tetragonal CsPb2Br5 was studied in vdW-DF3-opt2, where its second-order elastic constant C33 equals 20.9 GPa, its second-order elastic constant C44 equals 11.2 GPa and its second-order elastic constant C66 equals 18.0 GPa.
cubic GeTe (Fm-3m) was studied in HSE06+D3, where its unit cell dimension a equals 5.859 Å. In experiments on it, a = 6.009 Å (NaCl type, high-temperature cubic phase, above about 720 K).
chalcopyrite ZnSiAs2 (I-42d) was studied in revPBE, where its formation energy equals -0.18 eV/atom. When it is measured, the formation enthalpy is -92.9 kJ/mol.
beta-CdTeO3 (Pnma) was studied in r2SCAN meta-GGA, where its unit cell dimension a equals 7.493 Å, its unit cell dimension b equals 14.566 Å and its length of lattice vector c equals 11.082 Å. Experimentally, it has a = 7.458, b = 14.522, c = 11.046 Å (293 K, diffraction, on the paper's own axes).
monoclinic YCd4O(BO3)3 (#8) was studied in optB86b-vdW, where its mean atomic volume equals 12.0 Å^3/atom. Experimentally, it has a volume of 11.94 Å³/atom (293 K, diffraction).
Within r2SCAN meta-GGA, monoclinic CsSbSe2 (#14) is found to have a calculated E_g^dir of 1.73 eV.
cubic lanthanum dihydride was studied in vdW-DF3-opt2, where its formation energy equals -0.68 eV/atom. In the lab, LaH2 (Fm-3m) shows a formation enthalpy of -48.3 kcal/mol (298 K).
Within HSE06 hybrid DFT, wakefieldite (yttrium vanadate) (remark: of the electrons alone, at long wavelengths) is found to have a RI of 1.93 and an optical birefringence of 0.177. Experiment gives YVO4 (I41/amd) a refractive index of 1.98 (zircon type, at 589 nm, synthetic) and a size of the birefringence of 0.23 (tetragonal, single crystal, at 589 nm).
Within rev-vdW-DF2, alpha-VIr is found to have a spin magnetic moment of V of 0.00 μ_B.
Within PBE0, orthorhombic BaHgS2 (#26) is found to have a unit cell dimension a of 4.239 Å, a unit cell dimension b of 14.497 Å and a length of lattice vector c of 7.401 Å. When it is measured, a = 4.217, b = 14.409, c = 7.335 Å (296 K, diffraction, on the paper's own axes).
monoclinic Li2In2GeSe6 (#9) was studied in rev-vdW-DF2, where its unit cell dimension a equals 12.797 Å, its unit cell dimension b equals 7.466 Å, its length of lattice vector c equals 12.763 Å and its angle β between lattice vectors a and c equals 110.22 degrees. When it is measured, a = 12.723, b = 7.453, c = 12.67 Å (single crystal, 296 K, single-crystal diffraction, on the paper's own axes).
TlCl (Pm-3m) (on the r2SCAN+rVV10 structure) was studied in r2SCAN+rVV10 with independent particles and HSE06's gap, at long wavelengths, where its RI equals 2.29 and its optical birefringence equals 0.000. In experiments on it, the refractive index is 2.247 (at 589 nm).
Co2SiO4 (Pnma) was studied in PBE0, where its Debye temperature (Θ_D) equals 563 K. When Co2SiO4 (Pnma) is measured, the Debye temperature is 551 K (300 K, from elastic constants, derived from measured elastic moduli at T).
Within revPBE+D3, L10 PtHg is found to have a mean atomic volume of 17.1 Å^3/atom. Experimentally, PtHg (P4/mmm) has a volume of 16.88 Å³/atom (diffraction).
Within HSE06+D3, PbCl2-type thorium disulphide (#62) is found to have a mean atomic volume of 21.4 Å^3/atom. Experimentally, it has a volume of 22.25 Å³/atom (diffraction).
Within optB88-vdW, CsCl-type CsAu (Pm-3m) is found to have a mean atomic volume of 38.5 Å^3/atom. When it is measured, the volume is 38.71 Å³/atom (diffraction).